Q: What does r2SCAN meta-GGA give for Li14P2N6O3 (space group P-3) (-2.4% biaxial strain in the (0001) plane)?
A: The mean atomic volume is 8 Å3/atom.

Q: What does DFT (PBEsol) give for CaRuPb2O6 (calcium ruthenium lead oxide) (space group R-3) (R-3 order with 50% unlike pairs)?
A: The magnetic moment per atom is 0.2 Bohr magnetons per atom.

Q: What does vdW-DF3-opt2 give for TiWNi2Si2 (titanium tungsten nickel silicide) (space group P2_1/m) (at 5 GPa)?
A: The density of states within about 0.4 eV of the Fermi energy is 0.614 states/eV per atom.

Q: What does WC give for L10 FeNi (space group P4/mmm)?
A: The magnetic moment per atom is 1.6 Bohr magnetons per atom.
As measured, FeNi (alloy, Fm-3m) has a saturation moment per atom of 1.64 μB (magnetic induction).

Task: estimate the LC-ωPBE result for MgSnSeTe (space group P6_3mc) (on the lattice of CdSnSeTe).
Answer: theoretical smallest valence-to-conduction band gap at the same k-point 5.699 eV

Q: What does r2SCAN meta-GGA give for CoNi4Cu4In3 intermetallic (space group P3m1) (at 3 GPa)?
A: The density of states within about 0.4 eV of the Fermi energy is 0.490 states/eV per atom, the spin polarization near EF is -20.32 % and the largest atomic spin magnetic moment is 2.018 Bohr magnetons.

Q: What does HSE06 hybrid DFT give for VWB4 (vanadium tungsten boride) (space group Pmmm)?
A: The density of states within about 0.2 eV of the Fermi energy is 0.307 states/eV per atom, the Hill shear modulus is 207.6 GPa, the Young's modulus (Voigt–Reuss–Hill average) is 515.9 GPa, the ν_VRH is 0.243, the longitudinal wave speed cL in a polycrystal is 8.058 km/s and the polycrystalline shear wave velocity is 4.697 km/s.

Task: estimate the DFT (PBEsol) result for LaInSeTe (space group R3m).
Answer: elastic constant C33 50.86 GPa, elastic constant C44 24.60 GPa, ν_VRH 0.273, longitudinal wave speed cL in a polycrystal 3.113 km/s, polycrystalline shear wave velocity 1.740 km/s and Debye temperature from elastic wave velocities 180.3 K

Task: estimate the SG4 result for W2Co2NiRh intermetallic (space group C2) (-0.8% biaxial strain in the (001) plane).
Answer: density of states within about 0.2 eV of the Fermi energy 1.052 states/eV per atom

Q: What does LDA (VWN) give for WNi7 (space group Fm-3m) (+2.4% uniaxial strain along [111])?
A: The density of states within about 0.2 eV of the Fermi energy is 1.165 states/eV per atom.

Q: What does TM give for CoNiAgAl3 intermetallic (space group P4mm)?
A: The magnetic moment per atom is 0.1 Bohr magnetons per atom.

Task: estimate the HSE06 hybrid DFT result for Mg2Hg2ZnSe5 (magnesium mercury zinc selenide) (space group R3m).
Answer: theoretical smallest valence-to-conduction band gap at the same k-point 0.941 eV

Task: estimate the PET-OMat-S (machine-learned potential) result for Sr2Hg2InGa5 intermetallic (space group C2).
Answer: bulk modulus 39 GPa

Q: What does TPSS give for ScCa2TaO6 (scandium calcium tantalum oxide) (space group Fm-3m)?
A: The E_form is -3.1 eV atom⁻¹.

Q: What does r²SCAN+rVV10 give for ZrTi3O8 (zirconium titanium oxide) (space group Pm) (-2.4% uniaxial strain along [010])?
A: The electron effective mass m* is 4.66 m0.

Q: What does SevenNet-0 (machine-learned potential) give for Mn2Co3Si (space group Cmmm) (-1.5% biaxial strain in the (001) plane)?
A: The E(ε) − E(0) is 1.431 meV per atom and the average in-plane stress (tensile positive) is -1.239 GPa.

Q: What does DFT (PBEsol) give for HfTiTa2Si8 (space group P2)?
A: The density of states within about 0.4 eV of the Fermi energy is 0.269 states/eV per atom.

Q: What does SevenNet-0 (machine-learned potential) give for CaCuF6 (calcium copper fluoride) (space group R-3)?
A: The mean atomic volume is 14 Å3/atom.

Q: What does HSE06 hybrid DFT give for La3Rh2NiSn3 intermetallic (space group P-62m)?
A: The lowest q = 0 optical phonon frequency ν_opt (minus sign if imaginary) is 79.79 cm-1.

Task: estimate the MGGAC result for Sr2BiSbO4BrCl (space group Pm) (at 4 GPa).
Answer: electron effective mass m* 0.83 m0

Task: estimate the DFT (PBEsol) result for Y2Ni4AlGe3 (yttrium nickel aluminum germanide) (space group P-4m2) (+3% uniaxial strain along [100]).
Answer: density of states within about 0.2 eV of the Fermi energy 0.602 states/eV per atom, E(ε) − E(0) 6.227 meV per atom and uniaxial stress σ (positive in tension) 4.176 GPa

Task: estimate the MACE-MPA-0 (machine-learned potential) result for K2Mn2STeSe (space group Cm) (remark: without LO-TO splitting).
Answer: highest optical phonon frequency at Γ 333 cm-1

Q: What does DFT (PBEsol) give for Na2PdO3 (space group C2/m) (remark: doubtful)?
A: The harmonic mean of the directional hole effective masses is 2.044 m0.

Task: estimate the DFT-LDA result for TiTaFePt intermetallic (space group F-43m).
Answer: density of states within about 0.2 eV of the Fermi energy 1.224 states/eV per atom, mean Fermi speed 3.248 10⁵ m/s, spin polarization near EF 3.26 % and largest atomic spin magnetic moment 1.250 Bohr magnetons

Task: estimate the HSE06 hybrid DFT result for KCaSbBr2Cl4 (space group C2).
Answer: mean atomic volume 34 Å3/atom

Task: estimate the PBEsol+DMFT result for MgCu2-type YNi2.
Answer: theoretical electronic band gap 0.0 eV

Task: estimate the DFT (PBEsol) result for Cd4ZnSe3STe (space group C2) (Imm2 order with 40% unlike pairs) (remark: doubtful: it relaxed to a cell whose proportions differ from the given one's by over 8%).
Answer: theoretical electronic band gap 0.4 eV

Task: estimate the AK13 result for CdZn3O4 (cadmium zinc oxide) (space group R-3m) (remark: doubtful).
Answer: average high-frequency dielectric constant 4.836 and directionally averaged long-wavelength refractive index 2.199

Task: estimate the r2SCAN meta-GGA result for Cu2HgZrS2Te2 (space group C2) (-2.25% uniaxial strain along [001], other dimensions held).
Answer: theoretical electronic band gap 0.5 eV

Q: What does r2SCAN meta-GGA give for Pd8HgGe2 (space group C2/m)?
A: The theoretical electronic band gap is 0.0 eV.

Q: What does r2SCAN meta-GGA give for LiNbO3-type TiMnO3 (at 7.5 GPa)?
A: The mean atomic volume is 10 Å3/atom.
In experiments on TiMnO3 (R-3) at ambient pressure, the volume is 10.89 Å³/atom (diffraction).

Q: What does TPSS give for Sr2MoO4 (space group I4/mmm) (on the lattice of Sr2VO4)?
A: The density of states within about 0.2 eV of the Fermi energy is 0.294 states/eV per atom.